formula  space group  system  functional  remark  result  expt.
KRbO2  Imm2  -  GGA-PBEsol  -  ΔH_f -1.1 eV per atom  -
In5P4Sb  I-4  -  GGA-PBEsol  -  C13 47.89 GPa; C33 86.81 GPa; C44 39.03 GPa; Poisson's ratio (Voigt–Reuss–Hill average) 0.291; Vickers hardness (empirical model) 4.443 GPa; polycrystalline longitudinal elastic wave velocity v_l 4.451 km/s  -
BSCl  P21/m  -  PET-MAD-S 1.6+D3(BJ) (machine-learned potential)  -  ΔH_f -0.8 eV per atom  -
silicon diselenide  Pa-3  -  r²SCAN+D3(BJ)  -  crystal density 5.387 g cm⁻³; average nearest-neighbour interatomic distance 2.505 Å; lattice parameter a 6.121 Å; smallest separation between any silicon atom and another atom 2.505 Å  SiSe2 (phase not stated): density 3.665 g/cm³
YScO4  Cm  -  vdW-DF-C09  -  cell volume per atom 12 A^3/atom  -
MgZn5Se6  P3m1  at the lattice parameters of MgZn5S6  GW (G0W0@HSE06)  -  calculated minimum direct energy gap 3.714 eV  -
NaLi2N9  C2/m  -  LDA  -  electron effective mass 1.37 m_e  -
Ge2Sn2S3Se  R3m  -  rev-vdW-DF2  without LO-TO splitting  maximum zone-center phonon frequency (no LO-TO splitting) 242 cm⁻¹  -
FeB-type manganese monoboride  Pnma  -  HSE  doubtful  cell volume per atom 9 A^3/atom  volume 8.58 Å³/atom (diffraction)
Mg5ZnSe  P4/mmm  -  AM05  -  calculated band gap E_g 0.0 eV  -
La4Ni3Ir  Pm  -  r²SCAN  -  crystal density 7.070 g cm⁻³; average nearest-neighbour interatomic distance 2.667 Å; lattice parameter a 7.109 Å; b lattice parameter 4.140 Å; cell length c 7.752 Å; lattice angle β of the conventional cell 108.0 °  -
CaNiC  P4_2/mmc  -  SevenNet-0 (machine-learned potential)  -  ΔH_f 0.0 eV per atom  -
MgZr3  I4/mmm  +1.5% biaxial strain in the (001) plane, other dimensions held  HSE  -  E_strain 6.072 meV/atom; mean in-plane normal stress in the tension-positive convention 2.780 GPa  -
NaK2TlBr4  Cmmm  -  AM05  doubtful: it includes the strain energy of another functional's geometry  ΔH_f -1.5 eV per atom  -
FrScTe2  P6_3/mmc  -  r²SCAN+SOC  -  cell volume per atom 37 A^3/atom  -
InBN2  P-4m2  -  SevenNet-l3i5+D3(BJ) (machine-learned potential)  -  compression modulus 205 GPa  -
Al6Si5  R-3c  -  r²SCAN+D3(BJ)-ATM  -  cell volume per atom 19 A^3/atom  -
Al5As3Sb2  Imm2  +1% isotropic strain within the (001) plane  TM  -  cell volume per atom 25 A^3/atom  -
Mg2LaPd2  Fmmm  -  HSE03  -  N(E) within ~0.4 eV of E_F 0.452 states/eV per atom  -
V3N  P6322  on the lattice of W3N  HSEsol  -  calculated band gap E_g 0.0 eV  unstrained V3N (phase not stated): band gap 0 eV (metallic, no gap)
NaTaN2  I-42d  -  r²SCAN  -  lattice parameter a 5.331 Å; cell length c 8.792 Å; crystal density 6.166 g cm⁻³; average nearest-neighbour interatomic distance 2.076 Å  -
CaRuN  P4_2/mmc  -  PET-OMAD-S (machine-learned potential)  -  Voigt–Reuss–Hill shear modulus 64.03 GPa; E_Hill 163.5 GPa; C11 401.9 GPa; C12 79.71 GPa; C13 57.11 GPa; C33 111.3 GPa  -
CdCuSi  F-43m  -  optB88-vdW  -  N(E) within ~0.2 eV of E_F 0.335 states/eV per atom; avg. Fermi velocity v_F 10.10 10⁵ m/s  -
ScCuTe2  R3m  -  HSE  -  calculated minimum direct energy gap 1.418 eV  -